DFT results

## AgAuSn (#107)
PBEsol results
average volume per atom: 19 Å³/atom

## AlIn$_3$Ga$_2$P$_2$Sb$_4$ (#5)
PBEsol results
average volume per atom: 28 Å³/atom

## PtNiSi (I-4m2)
PBE results
average volume per atom: 14 Å³/atom

## ThCr2Si2-type BaFe$_2$As$_2$
CHGNet 0.3.0 (machine-learned potential) results
average volume per atom: 20 Å³/atom
experiment: volume = 20.43 Å³/atom (293 K, diffraction)

## Si$_8$GeC$_5$Sn$_2$ (#156)
GFN1-xTB (tight binding) results
average volume per atom: 15 Å³/atom

## CuGaSSe (#9)
PET-OMAD-S (machine-learned potential) results
average volume per atom: 20 Å³/atom

## zinc blende ZnS
WC results
average volume per atom: 19 Å³/atom
experiment: volume = 20.51 Å³/atom (diffraction)

## bcc K
SevenNet-l3i5 (machine-learned potential) results
average volume per atom: 83 Å³/atom
experiment: volume = 75.62 Å³/atom (diffraction)